Calculated properties

InGa2PAs2 in Imm2, -1% biaxial strain in the (001) plane by rSCAN -> hole mass (harmonic mean over directions) 0.131 m_e
B2 NiAl in Pm-3m, #221, same cell size and shape as IrAl by CHGNet 0.3.0 (machine-learned potential) -> shear modulus (Hill average) 28.26 GPa, Young's modulus (Hill average) 76.52 GPa, elastic constant C11 112.0 GPa, elastic constant C12 74.87 GPa, elastic constant C44 37.46 GPa, Poisson's ratio (Hill average) 0.354; vs measured: NiAl (Pm-3m): Poisson's ratio 0.31 (single crystal, aggregate average of measured single-crystal constants); unstrained NiAl (B2, Pm-3m): shear modulus 71.5 GPa (298 K), C11 212 GPa (single crystal, 298 K), C12 143 GPa (single crystal, 298 K); unstrained NiAl (Pm-3m): Young's modulus 190 GPa; unstrained NiAl (β2 (CsCl type), Pm-3m): C44 113 GPa (single crystal, 298 K)
Sr2RuPbO6 in I4/m, #87, same cell size and shape as Sr2RuSnO6 by DFT (PBE) -> density of states within about 0.2 eV of the Fermi level 0.244 states/eV per atom, spin polarisation near the Fermi level -81.48 %, largest spin moment on one atom 1.527 μB
CdSnBr6, nanosheet, same cell size and shape as ZnSnBr6 by HSE06 hybrid DFT -> calculated smallest direct gap 3.035 eV
HfWO4 in P21, #4, +1.5% shear, axes [100] and [010] by DFT (PBEsol) -> mean distance to the nearest neighbour 2.047 Å, shortest distance from W to its first shell of neighbours 1.995 Å, longest distance from W to its first shell of neighbours 2.152 Å
CoSb6Te2 in P-62m, #189 by DFT-LDA -> formation energy 0.13 eV per atom
ordered Hf0.5Zr0.5SnS4 in Pm, #6, biaxially strained by +2% in the (001) plane, cell otherwise fixed by PBE+D3(BJ) -> hole mass (harmonic mean over directions) 0.652 m_e, energy relative to the unstrained cell 6.290 meV/atom, mean in-plane stress, positive in tension 2.157 GPa
AlPS4, nanosheet by DFT (PBEsol) -> calculated band gap 2.05 eV
ordered MoS0.75Se1.25 in P3m1, #156, biaxial ε_∥ = -0.8%, (0001) plane by PBE0@PBE -> calculated smallest direct gap 2.496 eV
Ce2ZrO6 in P-3m1, #164 by HSE06 hybrid DFT -> calculated band gap 3.50 eV
wurtzite GaN in P63mc, #186, uniaxially strained by -2% along [1-100] by DFT (PBEsol) -> mean transverse strain 0.501 %
HfSiS in P4/nmm by DFT (PBE) -> bulk modulus 139 GPa
TiTaAl6 in Cmmm, #65 by DFT-LDA -> lattice constant a 5.354 Å, lattice constant b 8.488 Å, lattice constant c 5.357 Å, density 5.330 g/cm³, mean distance to the nearest neighbour 2.672 Å, shortest distance from Ta to its first shell of neighbours 2.677 Å
LaB6 in Pm-3m, #221, at 6 GPa by DFT (PBEsol) -> lowest optical phonon at the zone centre (negative if imaginary) 199.4 cm⁻¹
AlIn2Ga3N6 in Cm, #8, uniaxially strained by +1.5% along [100] by GFN1-xTB (tight binding) -> energy relative to the unstrained cell 1.133 meV/atom, uniaxial stress, positive in tension 1.706 GPa
Ca3AsCl3 in Pm-3m by DFT (PBEsol) -> lattice constant a 5.692 Å, density 2.715 g/cm³, mean distance to the nearest neighbour 2.846 Å; vs measured: a = 5.76 Å
SrAl2Si2 in P-3m1, #164 by RPBE -> density of states within about 0.2 eV of the Fermi level 0.124 states/eV per atom
R8 Si in R-3, #148 by DFT (PBEsol) -> volume 17.7 Å³ per atom; vs measured: Si (Fd-3m): volume 20.02 Å³/atom (298 K, diffraction)
GeSi2N4 in Cc, #9 by DFT (PBE) (remark: doubtful) -> hole mass (harmonic mean over directions) 1.415 m_e
Sb3As in R-3m, #166, biaxial ε_∥ = +3%, (0001) plane by DFT (PBE) -> lattice constant a 8.767 Å, lattice constant c 10.99 Å, density 5.994 g/cm³, mean distance to the nearest neighbour 2.788 Å, shortest distance from As to its first shell of neighbours 2.788 Å, longest distance from As to its first shell of neighbours 2.788 Å
Cu3Au-type VPt3 by r2SCAN meta-GGA -> magnetic moment 0.35 μB per atom; vs measured: saturation moment per atom 0.0253 μB (Cu3Au type, atomically ordered)
Nb2O5 in Pmmn, #59 by DFT (PBEsol) -> formation energy -2.70 eV per atom; vs measured: Nb2O5 (phase not stated): formation enthalpy -454 kcal/mol (298 K)
Ti2SiGe3 in C222, +1% biaxial strain in the (001) plane by DFT (PBE) (remark: doubtful: the average over energy may be far from the value at the Fermi level itself, and can even change the other way) -> density of states within about 0.4 eV of the Fermi level 0.356 states/eV per atom
B3 MgTe by DFT (PBEsol) -> bulk modulus 37 GPa